Compound & Space group & Theory & Remark & Compression modulus [GPa] & experiment \\
\hline
Ti7Ni3 & P63mc, #186 & EAM (force field) & - & 110 & - \\
NiGe4 & P4/nbm & PBEsol & - & 79 & - \\
SrNb2O6 & C2/m, #12 & MACE-MPA-0 (machine-learned potential) & - & 85 & - \\
VMnCoPt & P-1 & PBEsol & doubtful & 239 & - \\
CsRb2K2LiBi2 & R-3m, #166 & MACE-MPA-0 (machine-learned potential) & - & 12 & - \\
Sr2PdAg & Fm-3m, #225 & PET-MAD-S 1.6 (machine-learned potential) & - & 42 & - \\
Pd8Cu3 & C2/m, #12 & PBEsol & - & 194 & - \\
SnO & Pmn21, #31 & r²SCAN+rVV10 & - & 22 & SnO (P4/nmm): bulk modulus = 35 GPa (powder, energy-dispersive X-ray diffraction under pressure) \\